Simulation summary

Calculations on Er (P63/mmc) with r2SCAN+D3 yield an incompressibility of 45 GPa. Measurements on it find a bulk modulus of 44 GPa (hcp, equation of state fit).
With revPBE+D3, we obtain for half-Heusler TiNiSn an incompressibility of 140 GPa. Experimentally, it has a bulk modulus of 124.9 GPa.
Calculations on rock salt TiC (Fm3̄m) with LAK yield an incompressibility of 261 GPa. Measurements on it find a bulk modulus of 240 GPa.
With revTPSS, we obtain for TiFe (Pm3̄m) an incompressibility of 213 GPa.
With r2SCAN+D4, we obtain for fcc Rh an incompressibility of 294 GPa. In experiments on it, the bulk modulus is 280.1 GPa (fcc).
Calculations on baddeleyite (ZrO₂) with LAK yield an incompressibility of 200 GPa. As measured, it has a bulk modulus of 210 GPa (ZrO2 type, 7-coordinated).
Calculations on cubic UO₂ with rev-vdW-DF2 yield an incompressibility of 211 GPa. In experiments on UO2 (Fm-3m), the bulk modulus is 205.98 GPa (fluorite, 296 K, isothermal, from single-crystal constants, ultrasonic pulse).
Calculations on filled skutterudite LaFe₄Sb₁₂ with PBEsol yield an incompressibility of 100 GPa. Experimentally, it has a bulk modulus of 88.9 GPa (polycrystal, experimental value quoted from Recknagel et al.).
Calculations on AuGa2 (Fm-3m) with BEEF-vdW yield an incompressibility of 52 GPa.
With RPBE, we obtain for beta-brass (CuZn) (Pm3̄m) an incompressibility of 102 GPa. Measurements on CuZn (Pm-3m) find a bulk modulus of 116.2 GPa (298 K, adiabatic).
Calculations on baryte (BaSO₄) with HSE06 yield an incompressibility of 53 GPa. In the lab, BaSO4 (Pnma) shows a bulk modulus of 52.9 GPa (barite, single crystal, 298 K, Reuss value from single-crystal elastic constants).
With LDA, we obtain for perovskite KMgF3 (Pm-3m) an incompressibility of 86 GPa. When it is measured, the bulk modulus is 75.6 GPa (298 K, ultrasonic pulse superposition).